r²SCAN run on MoKRbCl4Br2 [C2] finished: volume per atom = 30 Å3/atom
r²SCAN run on NbIr [Pmma] finished: volume per atom = 16 Å3/atom [expt.: NbIr (P4/mmm): volume = 15.66 Å³/atom (diffraction)]
GGA-PBEsol run on Ag4ZnCdSi2S4Se4 [P1] finished: volume per atom = 22 Å3/atom
GGA-PBEsol run on CsIBr2 [R-3m] finished: volume per atom = 38 Å3/atom
HSE run on Zr2Ti2CuAg intermetallic [P4mm] finished: volume per atom = 18 Å3/atom
HSE06+D3(BJ) run on ZrTiVSe6 (zirconium titanium vanadium selenide) [Cm] finished: volume per atom = 22 Å3/atom
GGA-PBEsol run on Ag10Cu3Au intermetallic [Pm] finished: volume per atom = 16 Å3/atom
PET-OMat-S (machine-learned potential) run on K2OsBr6 (potassium osmium bromide) [C2/m] finished: volume per atom = 33 Å3/atom [expt.: K2OsBr6 (Fm-3m): volume = 30.35 Å³/atom (diffraction)]
PET-MAD-S 1.6 (machine-learned potential) run on ordered BaCuP0.5Sb0.5 [Amm2] finished: volume per atom = 26 Å3/atom
r²SCAN run on Mg4Pd6SnPb intermetallic [C2/m] finished: volume per atom = 17 Å3/atom
PET-OMat-S (machine-learned potential) run on Cd3MgAsSe2I [P1] finished: volume per atom = 32 Å3/atom
GGA-PBEsol run on ordered AlP0.4Sb0.6 [R3m] finished: volume per atom = 25 Å3/atom